With SevenNet-l3i5 (machine-learned potential), we obtain for BaZrSb₂O₈ (space group P-3m1, no. 164) a cell volume per atom of 19.0 Å³/atom.

With HSE, we obtain for ordered Ga₀.₂Al₀.₈As₀.₂Sb₀.₈ (space group R3m, no. 160) ((0001)-plane biaxial strain: +3%) a cell volume per atom of 29.4 Å³/atom.

Calculations on Zr₂Rh₃Si (space group R-3m, no. 166) with N12 yield a cell volume per atom of 15.7 Å³/atom.

Calculations on ordered LiMg₀.₅Hg₀.₅F₃ (space group R3, no. 146) (under uniaxial strain of +3% in the [0001] direction) with GGA-PBEsol yield a cell volume per atom of 11.4 Å³/atom.

With MACE-MPA-0 (machine-learned potential), we obtain for PdSe₂F (space group C222₁, no. 20) (under uniaxial strain of +1% in the [100] direction) a cell volume per atom of 20.1 Å³/atom.

Calculations on ordered Hg₀.₂₅Mg₀.₇₅Te (space group P-43m, no. 215) with GGA-PBEsol yield a cell volume per atom of 33.6 Å³/atom.

With r²SCAN, we obtain for Sr₂Al₃Ge (space group P-6m2, no. 187) a cell volume per atom of 26.9 Å³/atom.

Calculations on Zr₄V₃CrGe₄ (space group C2/m, no. 12) with PET-OMAD-S (machine-learned potential) yield a cell volume per atom of 16.3 Å³/atom.

Experiment gives AlAs (F-43m) a volume of 22.67 Å³/atom (diffraction). With GGA-PBEsol, we obtain for B8 aluminium arsenide a cell volume per atom of 18.1 Å³/atom.

With vdW-DF2, we obtain for HfTiSnS₆ (space group R3, no. 146) a cell volume per atom of 24.2 Å³/atom.

In the lab, AlAg (R-3m) shows a volume of 17.18 Å³/atom (diffraction). With r²SCAN, we obtain for AlAg (space group Pmmn, no. 59) a cell volume per atom of 16.4 Å³/atom.

Calculations on AuSn₂In (space group I4/mmm, no. 139) with GGA-PBEsol yield a cell volume per atom of 23.3 Å³/atom.

With GGA-PBEsol, we obtain for NiPtGe (space group F-43m, no. 216) a cell volume per atom of 14.8 Å³/atom.

With PET-OMAD-S (machine-learned potential), we obtain for TiRuRhAl (space group F-43m) a cell volume per atom of 13.6 Å³/atom.

Calculations on BaMn₂Sb₂ (space group I4/mmm, no. 139) (under uniaxial strain of +2% in the [100] direction) with GGA-PBEsol (remark: not the ground state) yield a cell volume per atom of 24.8 Å³/atom.

With optPBE-vdW, we obtain for TiMo₂Si₂C₅ (space group R3m, no. 160) ((0001)-plane biaxial strain: +2%) a cell volume per atom of 12.3 Å³/atom.

With GGA-PBEsol, we obtain for ordered Mg₀.₅Zn₀.₅Zr₂ (space group P4/mmm, no. 123) a cell volume per atom of 21.0 Å³/atom.

Calculations on TaMoGe₂Si₂ (space group Amm2, no. 38) with GGA-PBEsol yield a cell volume per atom of 14.6 Å³/atom.

Measurements on MgF2 (P42/mnm) find a volume of 10.87 Å³/atom (diffraction). With GGA-PBEsol, we obtain for magnesium difluoride (space group Fd-3m, no. 227) a cell volume per atom of 26.8 Å³/atom.

As measured, unstrained ZnS (P63mc) has a volume of 19.81 Å³/atom (diffraction). With r²SCAN, we obtain for wurtzite zinc monosulfide (under uniaxial strain of +0.75% in the [1-100] direction) a cell volume per atom of 19.6 Å³/atom.

With GGA-PBEsol, we obtain for BePb3S4 (space group I-42m) a cell volume per atom of 28.0 Å³/atom.

As measured, unstrained CaS (Fm-3m) has a volume of 23.03 Å³/atom (diffraction). Calculations on calcium monosulfide (space group P6₃/mmc, no. 194) (under uniaxial strain of -0.5% in the [11-20] direction) with BEEF-vdW yield a cell volume per atom of 23.9 Å³/atom.

Calculations on MgAu₂Al (space group P4/mmm, no. 123) with DFT-LDA yield a cell volume per atom of 16.2 Å³/atom.

As measured, InS (Pnnm) has a volume of 23.29 Å³/atom (diffraction). With HSE06+D3(BJ), we obtain for indium(II) sulfide (space group C2/m, no. 12) a cell volume per atom of 24.9 Å³/atom.